DFT results

(0 1 0) TiNb₂Mo₃ surface (space group Amm2), slab thickness = 4.6 Å; r2SCAN+D3(BJ); surface energy γ 2.99 J m⁻²
chalcostibite CuSbS2 (space group Pnma); PBEsol; cell volume per atom 20.0 Å³/atom; vs measured: volume = 20.69 Å³/atom (diffraction)